Si3GeSn2 (space group Imm2) (-2% biaxial strain in the (001) plane) was studied in MACE-MPA-0 (machine-learned potential), where its volume equals 24.8 Å³ per atom.
Experiment gives unstrained Bi2Te3 (R-3m) a smallest direct gap of 0.18 eV. Within mBJ, Bi2Te3 (space group R-3m) (+2% biaxial strain in the (0001) plane) is found to have a computed smallest direct gap of 0.410 eV.
TaReS4 (space group P-6m2) was studied in LDA, where its density of states within about 0.2 eV of the Fermi level equals 0.734 states/eV per atom.
GeSiO4 (space group C2) (-3.6% biaxial strain in the (001) plane) was studied in LDA, where its mean electron effective mass equals 0.57 electron masses.
Within rigid-ion Morse (force field), SnTi2O6 (space group C222) (remark: without LO-TO splitting) is found to have a highest zone-center phonon frequency of 947 cm⁻¹.
A free-standing 2D crystal of BiSbS3 was studied in LDA (remark: doubtful), where its ionization potential equals 6.03 eV.
ilmenite ZnSnO3 (at 4.5 GPa) was studied in PBEsol, where its volume equals 11.1 Å³ per atom.
Within PBE, NiAl2 (space group Immm) (-2.4% biaxial strain in the (001) plane, other dimensions held) (remark: without LO-TO splitting) is found to have a highest zone-center phonon frequency of 460 cm⁻¹.
Within PBE, TiSiC2 (space group P-4m2) (remark: without LO-TO splitting) is found to have a highest zone-center phonon frequency of 750 cm⁻¹.
Measurements on GaAs (F-43m) find a volume of 22.59 Å³/atom (diffraction). Within LDA, zinc-blende GaAs (space group F-43m) is found to have a volume of 22.2 Å³ per atom.
Measurements on unstrained Se (hexagonal, P3121) find a band gap of 1.74 eV (300 K, direct). Se (space group P3121) (-1.5% biaxial strain in the (0001) plane) was studied in PBEsol, where its computed band gap equals 0.23 eV.
SnGe2C3 (space group Cc) (P1 order) was studied in PET-MAD-S 1.6 (machine-learned potential), where its volume equals 13.2 Å³ per atom.